Computed values

rhombohedral Hg₂NBr (space group No. 160), at 2 GPa
functional: PET-OMat-S+D3(BJ) (machine-learned potential)
V/N: 23.1 Å^3/atom

monoclinic sodium lithium cadmium bromide Na₃Li₃CdBr₈ (space group No. 12), +0.75% biaxial strain in the (100) plane
functional: DFT-PBEsol
V/N: 24.9 Å^3/atom

tetragonal cesium scandium silver chloride Cs₂ScAgCl₆ (space group No. 123), P4/mmm order with 67% unlike pairs
functional: CHGNet 0.3.0+D3(BJ) (machine-learned potential)
V/N: 29.1 Å^3/atom

tetragonal intermetallic MgLuIn₃Ga₃ (space group No. 115)
functional: DFT-PBEsol
V/N: 20.7 Å^3/atom

monoclinic intermetallic Fe₂CoNi (space group No. 10)
functional: DFT-PBE
V/N: 11.4 Å^3/atom

orthorhombic ordered In₀.₅Al₀.₅As₀.₅Sb₀.₅ (space group No. 25)
functional: MACE-MPA-0 (machine-learned potential)
V/N: 29.4 Å^3/atom

trigonal Pb₅C₃Ge₂ (space group No. 156), at 1.5 GPa
functional: DFT-PBEsol
V/N: 22.1 Å^3/atom

MgSiO₃ ilmenite
functional: PET-OMAD-S (machine-learned potential)
V/N: 8.8 Å^3/atom
experiment: volume = 8.75 Å³/atom (diffraction)

trigonal ordered MgSe₀.₂₅Te₀.₇₅ (space group No. 156)
functional: DFT-PBE
V/N: 32.5 Å^3/atom

Th2Ge (space group I4/mcm)
functional: r2SCAN+SOC
V/N: 27.9 Å^3/atom

tetragonal sodium manganese fluoride Na₂MnF₄ (space group No. 139)
functional: PET-OMat-S (machine-learned potential)
V/N: 15.1 Å^3/atom

clinopyroxene MgGeO3 (space group C2/c), +1.2% uniaxial strain along [001]
functional: DFT (LDA)
V/N: 10.8 Å^3/atom
experiment: unstrained MgGeO3 (C2/c): volume = 10.88 Å³/atom (293 K, diffraction)